Fe3PtPd2 (P4/mmm), (110) surface, 5.8 Å film by DFT (PBEsol) → calculated Eg 0.0 eV
H2 Sr1 (Fm-3m), (111) surface, slab thickness = 16.9 Å by DFT (PBE) → surface formation energy 0.3 J/m2
CoPdSi2 (P21), (100) surface, 4.6 Å film by DFT (PBEsol) → surface formation energy 1.2 J/m2
Ge1 S1 Se1 Sn1 (R3m), (11-20) surface, slab thickness = 8.0 Å by DFT (PBEsol) → EA 4.0 eV
Cl1 F1 Ti1 (P6_3/mmc), (11-20) surface, slab thickness = 6.1 Å by r2SCAN meta-GGA (remark: doubtful: it includes the strain energy of another functional's geometry) → surface formation energy -0.4 J/m2
Ca1 S1 Sr1 Te1 (R3m), (11-20) surface, slab thickness = 6.6 Å by DFT (PBE) → EA 2.7 eV
In1 N1, thin (110)-oriented layer, t ≈ 11 Å, outermost In atoms replaced with Sc by DFT (PBEsol) → calculated smallest direct gap 0.722 eV
r-BN by DFT-LDA → atomic volume 9 Å^3/atom; vs lab value: BN (F-43m): volume = 5.91 Å³/atom (diffraction)
Mn2 P2 Pt1 Ru1 (Pmn2_1), (100) surface, slab thickness = 3.6 Å by r2SCAN meta-GGA (remark: doubtful: it includes the strain energy of another functional's geometry) → surface formation energy 1.5 J/m2
wurtzite CdTe (P63mc), (10-10) surface, 3.9 Å film by HSE06@PBE → calculated Eg 2.5 eV; vs lab value: CdTe (P63mc): band gap = 1.47 eV (film, UV-Vis absorption)
vacancy-ordered double perovskite Cs2SnI6, (111) surface, slab thickness = 6.7 Å by r2SCAN+D3(BJ)-ATM (remark: doubtful: it includes the strain energy of another functional's geometry) → surface formation energy 0.1 J/m2
2H-VTe2, two-dimensional crystal, 2-layer by DFT-LDA (remark: doubtful: it includes the strain energy of another functional's geometry) → energy of cleavage 0.3 J/m2
α-quartz GeO2 (P3_221), (0001) surface, slab thickness = 5.7 Å by HSE06@PBE → calculated Eg 3.8 eV; vs lab value: bulk GeO2 (hexagonal, quartz type, P3121): band gap = 6.6 eV
Al6 As4 P1 Sb1 (Cm) by DFT (PBE) → E_mix (ref. Al3PAs2 and Al3SbAs2, both Imm2) 9.689 meV atom⁻¹
rock-salt YBi (Fm-3m), (001) surface, slab thickness = 12.5 Å by DFT (PBE) (remark: doubtful: it includes the strain energy of another functional's geometry) → surface formation energy 0.4 J/m2
Cd1 Hg1 Se1 Te1 (P3m1) by r2SCAN meta-GGA → lattice constant a 4.505 Å, length of lattice vector c 7.362 Å, calculated density 6.668 g cm⁻³, average nearest-neighbour interatomic distance 2.710 Å, shortest interatomic contact 2.654 Å
alpha-quartz SiO2 (P3121) by DFT (PBE) → atomic volume 13 Å^3/atom; vs lab value: volume = 12.62 Å³/atom (diffraction)
HfO2 (P42/nmc), (100) surface, 5.3 Å film by DFT (PBEsol) → calculated smallest direct gap 2.560 eV; vs lab value: bulk HfO2 (phase not stated): smallest direct gap = 5.9 eV
MnP-type PtGe, (001) surface, slab thickness = 12.1 Å by AM05 (remark: doubtful: it includes the strain energy of another functional's geometry) → surface formation energy 1.5 J/m2
CuPt-ordered Ga2PAs, (11-20) surface, slab thickness = 5.9 Å by DFT (PBEsol) → average nearest-neighbour interatomic distance 2.366 Å, extent of the slab's atomic coordinates along the surface normal 4.507 Å, shortest interatomic contact 2.321 Å
Sn4GeSeTe4 (R3m), (11-20) surface, 4.3 Å film by AM05 → EA 3.7 eV
NiAs-type TiAs by DFT-LDA → calculated Eg 0.0 eV
Pt1 S4 Sn1 (P2/m), two-dimensional crystal, thickness 1 layer by HSE06@PBE → calculated smallest direct gap 2.578 eV
F2 H1 K9 Te3 (P-3m1) by DFT (PBE) → CBM effective mass 0.44 m_0
In4 S1 Se1 Te2 (Cm), two-dimensional crystal, thickness 1 layer by r2SCAN meta-GGA (remark: doubtful) → EA 4.1 eV
C6 Nb3 Ta1 V2 (C2/m) by DFT (PBEsol) → density of electronic states g(E) within roughly 0.4 eV on either side of the Fermi level 0.419 states/eV per atom
Sn2S3Se (Cm), sheet, 2 layers by r2SCAN+D3(BJ)-ATM → energy of cleavage 0.2 J/m2
Ga5 In1 S3 Se3, two-dimensional crystal by PBEsol+D3(BJ) (remark: doubtful) → EA 3.9 eV
O8 Si3 Ti1 (C2/m), neutral O vacancy (site 3 of 3), 36 atoms/cell by DFT-LDA → calculated max. energy gap near EF 1.959 eV, calculated gap between the highest occupied and lowest unoccupied levels 0.000 eV
Ge2 Pd1 Pt3 Si2 (Pm), neutral Ge vacancy (next to 1 Pd, 5 Pt and 2 Si), 32-atom host supercell, chemical potentials taken from the elemental phases by DFT (PBE) (remark: doubtful: it includes the strain energy of another functional's geometry) → defect formation energy 0.5 eV
ilmenite MgTiO3 by r2SCAN meta-GGA → atomic volume 10 Å^3/atom; vs lab value: volume = 10.25 Å³/atom (diffraction)
Al1 As6 Ga5 (R3), neutral Al-on-As antisite (site 3 of 4), 48 atoms/cell by DFT (PBE) → calculated max. energy gap near EF 0.253 eV, calculated gap between the highest occupied and lowest unoccupied levels 0.000 eV